Crystal & Space group & Case & Functional & Remark & Result & experimental value \\
\hline
RbKHgO₂ & I4mm & - & PBEsol & - & lowest optical phonon at the zone centre (negative if imaginary) 64.01 cm⁻¹; mean lattice thermal conductivity at 300 K 1.529 W/(m K); lattice thermal conductivity across the c axis at 300 K 1.345 W/(m K); lattice thermal conductivity along the c axis at 300 K 1.896 W/(m K); mean lattice thermal conductivity at 300 K with a single isotope of each element 1.532 W/(m K) & - \\
Mg4Zn2GeO8 & I4/mmm & - & r²SCAN+D3(BJ)-ATM & - & mean electronic relative permittivity 3.397; long-wavelength refractive index (mean over directions) 1.843; birefringence (extraordinary less ordinary index) 0.005 & - \\
ordered In₀.₈Al₀.₂As & I4̄ & - & PBE0 & - & computed smallest direct gap 1.430 eV & - \\
MgCuAl & P6̄2m & - & r²SCAN & - & resistivity at 300 K 9.5 μΩ cm & - \\
Hf₄C₃O & Cmmm & - & optPBE-vdW & - & computed band gap 0.00 eV & - \\
NbTiC₂ & P4/mmm & - & PBEsol & - & density of states within about 0.2 eV of the Fermi level 0.317 states/eV per atom; mean Fermi velocity 6.314 10⁵ m/s; Drude plasma energy (mean over directions) 5.944 eV; Drude plasma energy (in the basal plane) 5.891 eV; Drude plasma energy (along c) 6.050 eV; resistivity times mean free path, ρλ (mean over directions) 9.519 10⁻¹⁶ Ω m² & - \\
Fe₂Ni₂Al & R3̄m & - & r²SCAN & - & volume 11.6 Å³/atom & - \\
LiAgZnGeTe₄ & I4̄ & - & MACE-MPA-0 (machine-learned potential) & - & bulk modulus 31 GPa & - \\
SrMgTiPt₂ & I4̄m2 & - & vdW-DF2 & without LO-TO splitting & highest zone-center phonon 283 cm-1 & - \\
YPt₃P & P4mm & - & HSEsol & - & bulk modulus 198 GPa & - \\
Ba₂CaSnSe₃S & Pm & - & TPSS & - & computed band gap 1.63 eV & - \\
orthorhombic ruthenium diboride & - & -0.5% (100) biaxial strain & HSE06 & - & volume 8.8 Å³/atom & unstrained RuB2 (Pmmn): volume = 8.97 Å³/atom (diffraction) \\